Q: What does r²SCAN+D3(BJ)-ATM give for Cl substituting for O (site 2 of 3) in ZnTa2O6 (Imm2) (1 in 24)?
A: The computed widest gap near the Fermi level is 3.380 eV and the computed gap between filled and empty levels is 0.000 eV.
Measurements on undoped ZnTa2O6 (Pbcn) find a band gap of 4.36 eV.

Q: What does PBEsol give for Al6As5GaP2 (#44)?
A: The computed widest gap near the Fermi level is 1.309 eV and the computed gap between filled and empty levels is 1.309 eV.

Q: What does r²SCAN+D3(BJ)-ATM give for BeK4P2 (#166)?
A: The computed widest gap near the Fermi level is 1.617 eV and the computed gap between filled and empty levels is 1.617 eV.

Q: What does PBEsol give for a neutral vacancy on the Ga sublattice (VGa) (site 2 of 3) in Al2As6BGa3 (#5) (simulation box of 72 atoms)?
A: The computed widest gap near the Fermi level is 0.672 eV and the computed gap between filled and empty levels is 0.000 eV.

Q: What does GFN1-xTB (tight binding) give for As2B5InN4 (#8)?
A: The computed widest gap near the Fermi level is 0.303 eV and the computed gap between filled and empty levels is 0.303 eV.

Q: What does PBEsol give for Te substituting for Sb (TeSb) in AsK2Li4Sb (#25) (1/4 substitution)?
A: The computed widest gap near the Fermi level is 0.654 eV and the computed gap between filled and empty levels is 0.000 eV.

Q: What does HSE06 give for Pb substituting for Y (PbY) in M'-type yttrium tantalate (1/4 substitution)?
A: The computed widest gap near the Fermi level is 3.252 eV and the computed gap between filled and empty levels is 0.000 eV.
Experiment gives undoped YTaO4 (P2/c) a band gap of 5.1 eV (powder, absorption edge and luminescence excitation).

Task: estimate the HSE06 result for Co substituting for Cu (CoCu) in BaBiCuSe3 (#2) (1/6 substitution).
Answer: computed widest gap near the Fermi level 1.114 eV, computed gap between filled and empty levels 1.114 eV, net spin moment of the cell 2 μB and largest spin moment on one atom 1.921 μB